First-principles data

DFT-PBEsol run on rock-salt niobium mononitride finished: average volume per atom = 10.6 A^3/atom [measured: volume = 10.50 Å³/atom (diffraction)]
DFT-PBE run on CdZn2S3 (I-4m2), +2% biaxial strain in the (001) plane finished: average volume per atom = 22.4 A^3/atom
SevenNet-l3i5 (machine-learned potential) run on Ba2YAg3O6 (P4/mmm) finished: average volume per atom = 17.7 A^3/atom
PBE+D3(BJ) run on beta-gallium(II) selenide (P63/mmc), +2% biaxial strain in the (0001) plane finished: average volume per atom = 25.2 A^3/atom [measured: unstrained GaSe (P63/mmc): volume = 24.13 Å³/atom (diffraction)]
revPBE run on YAlO3 (R-3) finished: average volume per atom = 11.7 A^3/atom [measured: YAlO3 (P63/mmc): volume = 12.34 Å³/atom (diffraction)]
DFT-PBEsol run on ZrGe3Si2N8 (Pm) finished: average volume per atom = 12.4 A^3/atom
GFN1-xTB (tight binding) run on gallia (R-3), +1.2% uniaxial strain along [0001] finished: average volume per atom = 10.8 A^3/atom [measured: unstrained Ga2O3 (C2/m): volume = 10.44 Å³/atom (273 K, diffraction)]
DFT (LDA) run on wurtzite zinc(II) selenide finished: average volume per atom = 21.7 A^3/atom [measured: volume = 22.39 Å³/atom (diffraction)]
MACE-MPA-0+D3(BJ) (machine-learned potential) run on ordered In0.5Ga0.5S (P-6m2) finished: average volume per atom = 24.1 A^3/atom
DFT-PBE run on ordered Ga0.5Al0.5P (R3m) finished: average volume per atom = 20.9 A^3/atom
PBE+D3(BJ) run on ordered Zr0.5Ti0.5Br1.5Cl1.5 (P31m), +1% biaxial strain in the (0001) plane finished: average volume per atom = 27.9 A^3/atom
DFT-PBEsol run on ordered Mg0.6Cd0.4O (I4/mmm) finished: average volume per atom = 11.1 A^3/atom